Calculated properties

We ran r2SCAN+rVV10 on the (010) Hg2CdSeS2 surface in Imm2, orthorhombic (atoms: as cut) and found that its semilocal ionisation energy is 5.49 eV and its semilocal electron affinity is 5.35 eV.

We ran RPBE on the (100) surface of miassite (Rh17S15) and found that its adsorption energy of O by RPBE is 1.09 eV, its adsorption energy of OH by RPBE is 0.08 eV and its adsorption energy of O less that of OH by RPBE is 1.01 eV.

We ran RPBE on the (10-13) ErMn6Sn6 surface in P6/mmm, hexagonal and found that its surface energy is 0.97 J/m².

When Sb2S3 (orthorhombic, Pnma) is measured, the density is 4.6 g/cm³. We ran r2SCAN+D4 on Sb2S3 in R-3m, rhombohedral and found that its density is 4.60 g/cm³ and its energy above competing phases is 77 meV/atom.

When Mg2MnF6 in P-31m, trigonal is calculated with r2SCAN+U, the energy of formation is -3.53 eV per atom.

When MnNi6Zn in P4/mmm is calculated with r2SCAN, the elongation of the equilibrium shape is 1.01, the flatness of the equilibrium shape is 1, the mean surface energy of the equilibrium shape is 2.135 J/m², the formation energy of a 5 nm particle is 0.036 eV per atom and the sphericity of the equilibrium shape is 0.94.

When Ba2AuScO4 in P4/mmm, tetragonal is calculated with HSE06, the calculated least direct gap is 3.10 eV.

As measured, LiNbO2 (P63/mmc) has a volume of 9.66 Å³/atom (diffraction). When layered LiNbO2 is calculated with HSE06, the volume is 9.4 Å³ per atom.

We ran r2SCAN on Mn5Ga in Cmmm, orthorhombic and found that its energy of the cheapest swap of two unlike atoms is 0.47 eV.

When the (111) L12 YPd3 surface is calculated with r2SCAN, the adsorption energy of whole H2S in r2SCAN is -0.78 eV.

We ran r2SCAN on Fe2HfAl in Fm-3m, cubic and found that its root-mean-square Fermi velocity is 2.14 10⁵ m/s, its plasma frequency along a is 2.75 eV, its plasma frequency along b is 2.75 eV and its plasma frequency along c is 2.75 eV.

When fluorine at an interstitial site (F(i)) in Hf2GeN in P6_3/mmc, hexagonal is calculated with r2SCAN, the binding energy of one added F atom is 2.21 eV, the volume that one added F atom takes up is 9.5 Å³ and the change of the cell's net moment with one F atom added is 0.00 μB.